DFT results

In3Al2P5 in Cm, (010) surface, 4.0 Å film | HSE06 | calculated band gap: 2.71 eV; vs measured: In3Al2P5 (alloy, P63mc): band gap = 2.23 eV (nanostructure, 300 K, photoluminescence)
TaAl6 in I4/mmm, No. 139 | r²SCAN | calculated band gap: 0.00 eV
Nb3TeI7 in P3m1, No. 156 | TM | calculated band gap: 0.49 eV
(0001) WCuAl surface in P3112, No. 151, film thickness 10.6 Å | PBEsol | calculated band gap: 0.00 eV
Sc4AgZn in P4/mmm, (110) surface, 9.2 Å film | HSEsol | calculated band gap: 0.00 eV
(11-20) LiSrP surface in P-6m2, No. 187, film thickness 6.4 Å | HISS | calculated band gap: 0.84 eV
(0001) Sc2Te3 surface in R-3c, No. 167, film thickness 13.2 Å | optPBE-vdW | calculated band gap: 0.55 eV
FeMo3B4 in Pm, No. 6 | HISS | calculated band gap: 0.00 eV
(101) Ti2Rh4Ni2B surface in I4/mmm, No. 139, film thickness 13.2 Å | r²SCAN | calculated band gap: 0.00 eV
MnFeAu4Ag12 in P-1, No. 2 | r²SCAN | calculated band gap: 0.00 eV
CaSb2F12 in P-1, No. 2, sheet, thickness of 2 layers | MS1 | calculated band gap: 5.76 eV
Sc3Zn4Al2 in C2/m, (001) surface, 7.3 Å film | HSE03 | calculated band gap: 0.00 eV